DFT results

| Formula | Symmetry | System | Theory | Remark | Result | experimental value |
|---|---|---|---|---|---|---|
| HfTa4C5 | C2/m | (100) surface, 4.6 Å film | PBEsol | - | N(E) within ~0.2 eV of EF 0.571 states/eV per atom | - |
| galena (PbS) | Fm-3m | (001) surface, 15.0 Å film | PBEsol | - | E_surf 0.30 J m⁻² | - |
| Al4Cu5Ir(0 1 0) surface | C2/m, #12 | 6.0 Å film | PBE | - | calculated band gap Eg 0.00 eV | - |
| rock-salt indium nitride(0 0 1) surface | - | 4.7 Å film | WC | doubtful: it includes the strain energy of another functional's geometry | E_surf 0.92 J m⁻² | - |
| Ga3Al2P4As | Cm | (010) surface, 7.8 Å film | WC | - | calculated band gap Eg 1.16 eV | - |
| Al3Ru2(0 0 1) surface | I4/mmm, #139 | 7.1 Å film | BLYP | - | work function 2.75 eV | - |
| Bi3Se4 | R-3m, #166 | substitutional As on the Bi site (site 1 of 2), 1 in 12 | PET-OMat-S (machine-learned potential) | doubtful: it includes the strain energy of another functional's geometry | substitution energy 0.79 eV | - |
| C (carbon) | - | substitutional B impurity in a sheet, 1 in 32 | PBEsol | doubtful: the moment doesn't fit the electron count, so bands are partly filled on this k-mesh | net spin magnetization integrated over the cell 0.556 μB; maximum spin magnetic moment on a single atom 0.038 μB | - |
| NbTaCl8 | C2, #5 | - | HSE06 | doubtful: it includes the strain energy of another functional's geometry | mixing enthalpy with respect to C2/m NbCl4 and C2/m TaCl4 -4.342 meV atom⁻¹ | - |
| hexagonal lithium phosphide(10-10) surface | P63/mmc, #194 | 3.6 Å film | HSE06 | - | calculated minimum vertical band gap 1.482 eV | - |
| AlInSc2O6 | R3, #146 | neutral vacancy on the Sc sublattice (site 1 of 2), 40-atom cell, from the pure elements | MACE-MPA-0+D3(BJ) (machine-learned potential) | - | ΔEf 12.64 eV | - |
| SnGeO4 | Pmn21, #31 | neutral vacancy on the Ge sublattice, 24-atom cell | r2SCAN | - | net spin magnetization integrated over the cell 4 μB; maximum spin magnetic moment on a single atom 0.656 μB | - |
| PbGeBr2I2 | P2/m, #10 | - | rVV10 | - | calculated band gap Eg 1.76 eV | - |
| NbHfCN | R3m, #160 | substitutional B on the C site, 1 in 7 | AM05 | - | N(E) within ~0.4 eV of EF 0.318 states/eV per atom | - |
| InGaS3 | R32 | (10-10) surface, 7.4 Å film | HSE06@PBE | - | calculated band gap Eg 2.23 eV | bulk InGaS3 (P61): band gap 2.73 eV (imaging spectroscopic ellipsometry) |
| FeAlF5 | Immm | (100) surface, 5.4 Å film | PBEsol | - | E_surf 0.76 J m⁻² | - |
| AgCuAl2 | P4mm | (110) surface, 4.0 Å film | EAM (force field) | - | E_surf 1.19 J m⁻² | - |
| perovskite KZnF3 | Pm-3m | neutral Zn vacancy, 35-atom cell | PBE | - | net spin magnetization integrated over the cell 1.99 μB; maximum spin magnetic moment on a single atom 0.108 μB | - |
| AlGaNP | P3m1, #156 | neutral P interstitial, under +0.8% of biaxial strain in the (0001) plane, 32-atom cell | vdW-DF | doubtful: the moment doesn't fit the electron count, so bands are partly filled on this k-mesh | net spin magnetization integrated over the cell 0.847 μB; maximum spin magnetic moment on a single atom 0.392 μB | - |
| WGeSi(1 0 0) surface | I4mm, #107 | 8.1 Å film | PBE | - | work function 4.84 eV | - |
| BiSbTe3 | R3m, #160 | 2D form, 2 layers | HSE06@PBE | - | calculated minimum vertical band gap 0.728 eV | - |
| zinc-blende SiGe(1 1 0) surface | F-43m, #216 | 3.9 Å film, hydrogen-capped | MACE-MPA-0 (machine-learned potential) | - | surface energy γ relative to the bulk crystal and gas-phase H2 0.119 J m⁻² | - |
| Li4SSe | R-3m | (11-20) surface, 10.4 Å film | PBE | - | ionization potential (IP) 5.27 eV | - |
| Al2GaSrAs(11-20) surface | P3m1, #156 | 4.2 Å film | PBEsol | - | ionization potential (IP) 3.96 eV | - |